Calculated properties

Crystal, Space group, Case, experimental value, Method, Remark, Result
niobium diarsenide (20-1) surface, "C2/m, monoclinic", -, -, the study of adsorption in HSE06 (starting from r²SCAN's structures), -, hybrid-DFT (HSE06) adsorption energy for *H -0.18 eV; hybrid-DFT (HSE06) adsorption energy for *S -0.51 eV; ΔΔE_ads(H − S) from HSE06 hybrid DFT 0.33 eV
Lu17Al6TcO36, P1, -, -, PBE0, the magnetic order is undecided, highest magnetic moment on any atom 1.25 μ_B; spontaneous magnetization 0.03 T
PrGeBi, Cmcm, -, -, r²SCAN+rVV10, 4f levels left out, calculated band gap 0.00 eV
Ca2HfO4 (calcium hafnium oxide), "Pbam, orthorhombic", (111) facet, -, r²SCAN+rVV10, -, semi-local DFT electron affinity (EA) 0.97 eV; semilocal ionization energy 5.29 eV
HfTa3N6 (hafnium tantalum nitride), "P2_1/m, monoclinic", -, -, r2SCAN meta-GGA, -, V/N 10.9 Å^3/atom
Y4ZrN5 (yttrium zirconium nitride), "C2/m, monoclinic", -, -, r2SCAN meta-GGA, -, V/N 14.0 Å^3/atom
Ti3V2Si3 (titanium vanadium silicide), "P6_3/mcm, hexagonal", -, -, DFT (PBEsol), -, magnetic moment 0.00 μ_B/atom
alpha-tin monosulfide, -, -, volume = 24.19 Å³/atom (diffraction), rev-vdW-DF2, -, V/N 24.6 Å^3/atom
WYSrNaO6 (100) surface, "F-43m, cubic", -, -, r2SCAN meta-GGA, -, valence band maximum below the vacuum level 5.01 eV
Y2PS, "R-3m, rhombohedral", -, -, r²SCAN+rVV10, -, magnetic moment 0.00 μ_B/atom
NaHf5N6 (sodium hafnium nitride), "C2/m, monoclinic", -, -, r2SCAN meta-GGA, -, K_0 244 GPa
gamma′-trinickel aluminide, "Pm-3m, cubic", -, -, r2SCAN meta-GGA, -, "RMS Fermi velocity v_F,rms 4.17 10⁵ m/s; a-axis plasma frequency 4.49 eV; b-axis plasma energy ħω_p 4.49 eV; plasma energy along the c direction 4.49 eV"
In2Ag2GeS6, "Cc, monoclinic", -, -, r2SCAN meta-GGA, -, ΔE_f -0.53 eV per atom
HoMnO3, Pnma, -, -, r²SCAN+rVV10, 4f moments left out, magnetic moment 0.00 μ_B/atom
Zr3TeCl7 (0001) surface, "P-3m1, trigonal", slab: large, -, the study of adsorption in HSE06+D4 (starting from r²SCAN+rVV10's structures), -, ΔE_ads(CO) at the HSE06-D4 level -0.13 eV
CoHg4Ag8Ge3O16 (20-1) surface, "C2, monoclinic", -, -, r2SCAN meta-GGA, perhaps lowered by a distortion, specific surface energy 0.66 J/m2